Computed values

BiCsS₂ (R3m) by PBEsol → mean atomic volume 30 Å3/atom
AlGa₄In₂Sb₇ (R3m) by PET-MAD-S 1.6 (machine-learned potential) → lowest ω_opt(Γ) (< 0 if imaginary) 22.48 cm⁻¹
Bi₂MnSr (I4̄m2), at 6 GPa by PBEsol → mean atomic volume 25 Å3/atom [observed: Bi2MnSr (I4/mmm) at ambient pressure: volume 30.32 Å³/atom (diffraction)]
Te₃Bi₄ (R3̄m) by BEEF-vdW → theoretical bandgap energy 0.0 eV
rock salt tin(II) telluride (Fm3̄m), +0.5% uniaxial strain along [111] by M06-2X → theoretical minimum vertical band gap 2.258 eV, median of the energy distribution of optical transitions 3.760 eV [observed: unstrained SnTe (Fm-3m): band gap 0.2 eV]
Ga₆InP₄Sb₃ (Cm) by PET-OMat-S (machine-learned potential) (remark: without LO-TO splitting) → top zone-centre optical mode 336 cm⁻¹
PtSrF₆ (Fm3̄m), +3% biaxial strain in the (001) plane by HSE06 → theoretical minimum vertical band gap 4.788 eV, energy relative to the unstrained structure 12.15 meV per atom, direction-averaged in-plane stress σip (positive for tension) 3.197 GPa
Ru₂CuAg₃ (Amm2) by r²SCAN → near-Fermi-level density of states (DOS, window half-width ≈ 0.2 eV) 0.654 states/eV per atom, spin polarization near EF -50.33 %, maximum site-projected spin moment 1.864 Bohr magnetons
CB₄Cl₆O (R3m), at 4 GPa by HSE06+BSE → electron–hole binding energy of the lowest direct excitonic state 1.701 eV, refractive index at λ = 589 nm from the Bethe–Salpeter equation 2.007
NdRh6Ge4 (P-6m2), at 8 GPa by LDA (VWN) → near-Fermi-level density of states (DOS, window half-width ≈ 0.4 eV) 1.927 states/eV per atom
GaNiKF₆ (P312), spins up-up-down by LDA (VWN) → net magnetization 0.1 μB/atom
AlKSe₂ (I4/mcm), +1.2% biaxial strain in the (001) plane by PBEsol+D3(BJ) → theoretical minimum vertical band gap 3.113 eV